- hexagonal Ni2Sn [P63/mmc], Se_{i} defect: r2SCAN meta-GGA excess volume of the cell with one added Se atom over the pristine cell 52.4 Å3, net cell magnetic moment change ΔM for one added Se atom 0.00 μ_B
- moganite (silica), start: r²SCAN: G0W0 from r2SCAN minimum direct G0W0 band gap (r2SCAN starting point) 9.93 eV, difference between the direct and fundamental band gaps (G0W0 from r2SCAN) 0.19 eV [experimental value: SiO2 (P42/mnm): optical gap = 8.75 eV (single crystal, 290 K, optical absorption threshold)]
- Zn2Si2AsP3 [C2]: r2SCAN+rVV10 formation energy per atom -0.4 eV per atom
- tetragonal NbCd8GaSn4Ge2P16 [I-4], no spin: r2SCANh computed band gap 1.3 eV
- monoclinic Mg2Cd2TeSe3 [C2]: the study of doping limits (r2SCAN+rVV10, against HSE06's band edges) n-type doping limit below the conduction band minimum -0.28 eV, E_F − E_V at the p-type doping limit 0.16 eV
- Pr2GeAs [Cmcm]: r2SCAN meta-GGA (remark: 4f moments left out) magnetization M 0.0 μB per atom
- Cd3ZnSe4 [P-43m]: the study of doping limits (r2SCAN+rVV10, against HSE06's band edges) n-type doping limit below the conduction band minimum -0.69 eV, E_F − E_V at the p-type doping limit -0.19 eV
- rhombohedral germanium selenide(01-15) surface: r2SCAN+D4 E_surf 0.3 J m-2
- tetragonal MgHf3N4(001) surface [I4/mmm]: r2SCAN+rVV10 E_surf 1.9 J m-2
- Sc5MgIn3 [P63/mcm], compare: elements: DFT (PBEsol) volume calculated with the PBEsol functional 22.07 A^3/atom, formation energy calculated with the PBEsol functional -0.420 eV per atom, PBEsol max. site moment 0.00 μ_B
- kesterite-type Cu2ZnGeTe4, neutral Vac_{Te} defect: HSE06 hybrid DFT change in net magnetic moment per vacancy 0.00 μ_B
- CsLuMgTe3 [Cmcm], (010) surface: r2SCAN meta-GGA E_vac − E_VBM 2.9 eV
- tetragonal antimony oxybromide(001) surface [P4/nmm]: r2SCAN+rVV10 electron affinity at the semilocal level 4.89 eV, ionization energy (IE) calculated with a semilocal XC functional 6.60 eV
- hexagonal LaRhSn [P-62m]: r2SCAN meta-GGA mean atomic volume 23 A^3/atom
- tetragonal LiSc3Se4 [I4/mmm]: r2SCAN+rVV10 (remark: 100% if the elements aren't told apart) fractional area of the dominant set of symmetry-equivalent faces on the Wulff polyhedron 68 %
- orthorhombic V16Se15Cl [Fmm2]: HSE06 hybrid DFT computed band gap 0.3 eV
- cubic Mg4Nb6O19 [I23]: r2SCAN+rVV10 density 4.69 g/cm³, ΔE vs. competing phases 221 meV per atom, E_coh 6.32 eV per atom
- Hf(CN2)2 [Pbcn]: r2SCAN+rVV10 self-trapped hole level depth 0.92 eV, hole self-trapping energy 0.29 eV
- Cu2ZnSnTe2Se2 [C2], (20-1) surface: r2SCAN+rVV10 E_surf 0.5 J m-2
- Cd2Si2As3P [C2]: r2SCAN meta-GGA r2SCAN high-frequency relative permittivity 10.88
- perovskite gadolinium chromite, ion: O, by: vacancy, charge: 0, directions: 1: r2SCAN (on a learned potential's structures, which DFT didn't relax again where its forces were small, with any size correction from that potential's own relaxations) O vacancy diffusion barrier along the most favorable pathway (charge state q = 0) 2.54 eV
- tetragonal WIr2Zn(001) surface [P4/mmm], slab: large: the study of adsorption in HSE06+D4 (starting from r2SCAN's structures) energy of adsorption of NH3 from the D4-corrected HSE06 hybrid functional -1.15 eV
- Mg3HgFe4P16O48 [P2]: r2SCAN+U bulk elastic modulus 65 GPa
- orthorhombic La6Sn3O2(021) surface [Cmmm]: r2SCAN meta-GGA work function 2.2 eV